Calculated properties

Formula; Space group; Case; Functional; Remark; Result; lab value
tetragonal Ti2VGe2; P4/mbm; (100) facet, d_slab = 9.8 Å; r²SCAN+D3(BJ)-ATM; -; net magnetic moment μ 0.45 μB/atom; -
NiAg2Cu4; I4mm; -; PBEsol; -; lowest optical phonon frequency at Γ (imaginary shown as negative) 77.26 1/cm; -
monoclinic Sr2YAgSe4; P2/m; neutral yttrium vacancy defect (Vac(Y)), periodic cell with 32 atoms; PBEsol; -; largest local spin magnetic moment μ_spin 0.092 μB; -
CaF2-type iron disilicide; -; (110) facet, d_slab = 7.6 Å; r²SCAN+rVV10; -; vacuum work function 4.90 eV; FeSi2 (Cmce): work function 4.7 eV (film, ultraviolet photoelectron spectroscopy)
LaTa2N4; Cmcm; Y substituting for La, 1 in 6; BEEF-vdW; doubtful: it includes the strain energy of another functional's geometry; substitution energy E_sub -0.36 eV; -
trigonal GaB5P6; P3m1; substitutional oxygen on the phosphorus site (O(P)) (site 2 of 6), 16.7% O-doped; LDA; -; N(E) within ~0.4 eV of EF 0.134 states/eV per atom; -
In2Al3P3Sb2; R3m; (11-20) surface, 8.3 Å film; HISS; -; valence band maximum below the vacuum level 5.56 eV; -
trigonal ScCoZn; P31m; neutral scandium vacancy defect (Vac(Sc)), supercell size: 27 atoms, reference: pure elements; SevenNet-0 (machine-learned potential); doubtful: it relaxed to a cell whose proportions differ from the given one's by over 8%; formation energy 1.70 eV; -
ScSb3Se4Te2; -; freestanding sheet; PBEsol; doubtful; electron affinity 4.82 eV; -
monoclinic PdCuTe4; P2/m; -; HSE06; -; N(E) within ~0.4 eV of EF 0.443 states/eV per atom; -
rhombohedral Zr3NbTe8; R-3m; substitutional aluminum on the niobium site (Al(Nb)), 1-in-4 replacement; r²SCAN+D3(BJ); -; N(E) within ~0.4 eV of EF 0.386 states/eV per atom; -
tetragonal ordered Mg0.5Cd1.5Sc3Ag; I4mm; -; MACE-MPA-0 (machine-learned potential); -; bulk modulus K 63 GPa; -
Y4CoPd; C2/c; (001) surface, 7.6 Å film; r²SCAN+rVV10; -; vacuum work function 3.00 eV; -
rhombohedral ordered Hg0.5Zn0.5O; R-3m; (10-10) facet, d_slab = 5.5 Å; HSE03; -; electron affinity 4.80 eV; -
CdZrF6; Fm-3m; (001) surface, 4.2 Å film; GAM; -; electron affinity 4.49 eV; -
monoclinic AuSn2; C2/c; (001) facet, d_slab = 8.6 Å; r2SCAN; -; N(E) within ~0.2 eV of EF 0.489 states/eV per atom; -
Li3SrTa4O12; Im-3; Cu substituting for Li, 1 in 6; WC; -; N(E) within ~0.4 eV of EF 0.139 states/eV per atom; -
D024 ZrPt3; -; (0001) facet, d_slab = 11.5 Å; r2SCAN; -; surface energy σ 2.01 J/m2; -
cubic Sr6Mg2N; Fm-3m; neutral interstitial strontium (Sr(i)), supercell size: 36 atoms, reference: pure elements; LDA; doubtful: it includes the strain energy of another functional's geometry; formation energy 1.36 eV; -
tetragonal Ba2PdAu3Ga4; P-4m2; neutral gallium vacancy defect (Vac(Ga)) (site 1 of 3), periodic cell with 30 atoms; HSE12; -; N(E) within ~0.4 eV of EF 0.450 states/eV per atom; -
chalcopyrite zinc germanium diarsenide; -; substitutional tin on the germanium site (Sn(Ge)), 1-in-8 replacement; HSE06; doubtful: it includes the strain energy of another functional's geometry; substitution energy E_sub 0.00 eV; -
monoclinic FrVTe2; C2/c; (001) facet, d_slab = 11.3 Å; PBEsol; -; net magnetic moment μ 0.38 μB/atom; -
monoclinic ordered MoS0.5SeTe0.5; Cm; -; r²SCAN+rVV10; -; electron effective mass m* 0.59 m_0; -
tetragonal Si7C; I-42m; neutral interstitial carbon (C(i)), Si-rich environment, 32 atoms per supercell; PET-OMAD-S (machine-learned potential); -; formation energy 2.05 eV; -